r2SCAN gives NbGaAl2 (space group I4/mmm) a magnetic moment of 0.00 μ_B/atom.

r²SCAN+rVV10 gives BiBr6Cs2K (space group P-3m1) a calculated energy band gap of 3.44 eV.

r2SCAN predicts that Ca4Ga3 (space group P4/mmm) has a highest magnetic moment on any atom of 0.32 Bohr magnetons, a saturation magnetisation μ_0M_s of 0.06 T, an absolute spin polarisation at the Fermi level of 51 % and an energy gain of the FM state over the most stable alternative spin configuration of 28 meV per magnetic atom.

r²SCAN+rVV10 predicts that CI2Zr2 (space group P-3m1) has a calculated energy band gap of 0.00 eV.

r²SCAN+U gives FeNaO6Pt2 (space group P21/m) an E_form of -1.11 eV per atom.

r2SCAN gives LaIr3Ge2 (space group P6/mmm) a mean atomic volume of 17.7 Å³/atom.

r²SCAN+U predicts that CoLu2O6Tc (space group P21/m) has a mass density of 8.88 g/cm3 and an energy above the convex hull of competing phases of 24 meV/atom.

r2SCAN gives MgSe2Zr (space group P63/mmc) a magnetic moment of 0.00 μ_B/atom.

r2SCAN predicts that Cs3Na2O11Os2 (space group P1) has an E_form of -1.42 eV per atom.

G0W0 with spin-orbit coupling predicts that B5Ba2ClO9 (space group Cc) has a calculated energy band gap of 7.84 eV. As measured, B5Ba2ClO9 (Pnn2) has an optical gap of 6.56 eV (powder, 300 K, UV-vis-NIR diffuse reflectance).

PBE gives AuZr2 (space group I4/mmm) a mass density of 9.85 g/cm3, an energy above the convex hull of competing phases of 0 meV/atom, an energy of cohesion of 5.58 eV per atom and an electronic DOS g(EF) of 0.49 per eV per atom.

the RPA on formation and cohesion (on r²SCAN's orbitals) gives Li13Sn5 (space group P-3m1) a RPA cohesive energy of 2.40 eV per atom.

PBE gives BeRuSi (space group Fdd2) a mass density of 6.75 g/cm3, an energy above the convex hull of competing phases of -135 meV/atom and an energy of cohesion of 5.64 eV per atom.

r²SCAN+D4 gives MoSSe (space group P3m1) an E_form of -0.87 eV per atom.

PBE predicts that AsCaIn2P (space group P-3m1) has a magnetic moment of 0.00 μ_B/atom.

r2SCAN gives AgBiCs4Se (space group R3m) a mean atomic volume of 50.8 Å³/atom.

r²SCAN+rVV10 gives BrKO3 (space group R3m) a mean atomic volume of 16.2 Å³/atom. Measurements on BrKO3 (R3m) find a volume of 16.95 Å³/atom (diffraction).

r2SCAN gives Li6LuSb3 (space group R-3m) a mean atomic volume of 19.4 Å³/atom.

r²SCAN+U predicts that BeCr2O4 (space group Pnma) has a mass density of 4.63 g/cm3 and an energy above the convex hull of competing phases of -15 meV/atom. As measured, it has a density of 4420 kg/m³.

r²SCAN+U+rVV10 gives Cl2MnO (space group Immm) a mean atomic volume of 17.1 Å³/atom.

PBE gives Tl2MoO4 (space group P-3m1) a mean atomic volume of 21.3 Å³/atom. As measured, Tl2MoO4 (P-3m1) has a volume of 19.68 Å³/atom (350 K, diffraction).

PET-OMat, harmonic, on a structure that the potential relaxed and DFT didn't predicts that CoCsI8Y5 (space group P4/m) has a lowest Γ-point optical phonon frequency from a machine-learned potential (negative if imaginary) of 24 cm^-1, an ω_max(Γ) (MLIP, no LO-TO splitting) of 245 cm^-1, a lowest cell-doubling zone-boundary phonon frequency (MLIP, imaginary modes shown as negative) of 18 cm^-1, a MLIP minimum phonon frequency ω_min (negative if imaginary, otherwise 0) of 0 cm^-1, a MLIP maximum phonon frequency of 250 cm^-1 and a MLIP-predicted mean phonon wavenumber of 89 cm^-1.

PBE gives ClScTe (space group P63mc) a mean atomic volume of 32.7 Å³/atom.

r2SCAN predicts that CaPbZn (space group P63mc) has a bulk modulus of 47 GPa.

HSE06 gives orthorhombic LaO3Y (space group Pnma) a calculated direct gap Eg^dir of 6.34 eV.

HSE06 gives Ar2F6PTl (space group Fm-3m) a calculated direct gap Eg^dir of 8.00 eV.

r²SCAN+U predicts that CrLaO3 (space group Pm-3m) has an E_form of -3.16 eV per atom. Measurements on CrLaO3 (Pnma) find a formation enthalpy of -1536 kJ/mol (298.15 K, from solid-state cell emf measured at 875-1175 K).

r2SCAN predicts that AuCrTe4 (space group P2/m) has a mass density of 7.32 g/cm3, an energy above the convex hull of competing phases of -23 meV/atom, an energy of cohesion of 2.92 eV per atom and an electronic DOS g(EF) of 0.09 per eV per atom.

the Bethe-Salpeter equation (on r²SCAN's bands, from HSE06's gap) gives LiPbBr3 (space group R3c) (gap: HSE06) a first bright exciton energy (based on the HSE06 gap) of 3.75 eV.

r²SCAN+U gives AsFe2O8P (space group P1) a mass density of 2.74 g/cm3 and an energy above the convex hull of competing phases of 39 meV/atom.

DD-r²SCANH gives O5V2 (space group Cmcm) a calculated energy band gap of 3.13 eV. As measured, O5V2 (orthorhombic alpha-O5V2, Pmmn) has an optical gap of 2.47 eV (powder, UV-Vis absorption).

r²SCAN+U predicts that CrKO4Rb2 (space group C2/m) (remark: the magnetic order is undecided) has a magnetic moment of 0.12 μ_B/atom.